At the PET-OMat-S (machine-learned potential) level, TiErC4 (Pmmm, #47) (remark: without LO-TO splitting) shows a highest optical phonon frequency at Γ of 1023 cm^-1.
According to r²SCAN, NbAlO4 (P21, #4) has a calculated min. direct gap of 3.136 eV.
According to GGA-PBEsol, SnSi2 (Imma, #74) (strained +3% in shear between [100] and [001]) has a D(E) averaged from about 0.2 eV below to about 0.2 eV above EF of 0.129 states/eV per atom, an energy relative to the unstrained structure of 3.461 meV per atom and a shear stress τ of 1.488 GPa.
According to MACE-MPA-0 (machine-learned potential), Ni4FeNd (P-6m2, #187) (-3.6% [0001] uniaxial strain) has a cell volume per atom of 14.3 Å^3/atom.
According to r²SCAN, Hf3Ti2MoN6 (Pm) (-2.4% biaxial strain in the (010) plane, other dimensions held) (remark: doubtful) has an energy relative to the unstrained structure of 27.48 meV per atom.
At the GGA-PBE level, InAlAsSb (P3m1) shows a B0 of 49 GPa.
According to GGA-PBEsol, AuCu3-type Ga3Lu (remark: without LO-TO splitting) has a highest optical phonon frequency at Γ of 187 cm^-1.
According to rev-vdW-DF2, MoWTe4 (P-6m2, #187) (remark: doubtful) has an orientationally averaged effective hole mass (harmonic average) of 1.446 m₀.
At the GGA-PBEsol level, TiCuRbN2 (P-4m2, #115) (-3% [100] uniaxial strain) (remark: doubtful) shows a me* of 0.43 m₀.
Measurements on unstrained MgKF3 (Pm-3m) find a highest zone-centre phonon of 456.7 cm⁻¹ (single crystal, infrared reflectivity at room temperature). According to GGA-PBE, cubic perovskite MgKF3 (Pm-3m, #221) (+1% biaxial strain parallel to (110), zero out-of-plane strain) (remark: without LO-TO splitting) has a highest optical phonon frequency at Γ of 414 cm^-1.
Experiment gives MnAs (P63/mmc) an ordered moment of 3.3 μB (for Mn, 4 K, neutron diffraction). According to DFT-LDA, MnAs (Pnma, #62) has a D(E) averaged from about 0.2 eV below to about 0.2 eV above EF of 0.574 states/eV per atom, a spin polarization near the Fermi level of -49.71 % and a highest spin magnetic moment among all atomic sites of 1.591 Bohr magnetons.
In the lab, unstrained MgSiN2 (wurtzite-type superstructure, orthorhombic, Pna21) shows a band gap of 5.6 eV (powder, X-ray absorption and emission spectroscopy). At the r²SCAN level, chalcopyrite MgSiN2 (I-42d, #122) (-0.8% [001] uniaxial strain) shows a calculated VBM–CBM gap of 4.07 eV.
According to GGA-PBEsol, La2NF2Br (P-6m2, #187) has a cell volume per atom of 20.7 Å^3/atom.
At the HSEsol level, Li3AsO4 (Pmn21) shows a calculated min. direct gap of 6.446 eV.
At the GGA-PBEsol level, GeSi2O6 (C222, #21) (biaxial ε∥ = -0.5%, (001) plane) shows a maximum distance from Si to its first-shell neighbors of 1.620 Å and an ε⊥ (normal to the (001) plane) of 0.620 %.
According to GGA-PBEsol, cubic TiBaO3 (Pm-3m, #221) (+4.5% axial strain along [001] at fixed cross-section) has an energy relative to the unstrained structure of 21.01 meV per atom and a σ (uniaxial, tension positive) of 11.41 GPa.
According to GGA-PBE, Sn3Sr2BaO6 (C2, #5) (biaxial ε∥ = -1.2%, (001) plane) has a calculated min. direct gap of 0.225 eV.
According to r2SCAN+rVV10, MnLaPS (P4/nmm, #129) (at 8 GPa) has a total magnetic moment per atom of 0.47 μB/atom.
At the GGA-PBEsol level, NiCo2Fe3 (P4/mmm, #123) shows a cell length a of 2.839 Å, a length of lattice vector c of 8.182 Å, a density of 8.666 g/cm³ and a ⟨dNN⟩ of 2.421 Å.
According to HSE06@PBE, Zr3HfS8 (P-42m, #111) (at 6 GPa) has a calculated VBM–CBM gap of 2.02 eV.
As measured, Si (Ia-3) has a band gap of 0.03 eV (BC8, direct). According to WC, Si (Ia-3, #206) has a calculated VBM–CBM gap of 0.00 eV.
At the r²SCAN level, Li2BiNbO6 (P4/m) (at 8 GPa) shows a cell length a of 5.377 Å, a length of lattice vector c of 3.955 Å, a density of 5.981 g/cm³, a ⟨dNN⟩ of 2.041 Å, a shortest Li–neighbor distance in the first coordination shell of 2.352 Å and a maximum distance from Li to its first-shell neighbors of 2.352 Å.
At the GGA-PBEsol level, V2NbTaO10 (P4, #75) (+2.4% axial strain along [001] at fixed cross-section) shows a ⟨dNN⟩ of 1.736 Å, a shortest Ta–neighbor distance in the first coordination shell of 1.818 Å and a maximum distance from Ta to its first-shell neighbors of 2.280 Å.
According to HSE06@PBE, PbHf2SiO8 (I-4m2, #119) has a calculated min. direct gap of 3.950 eV.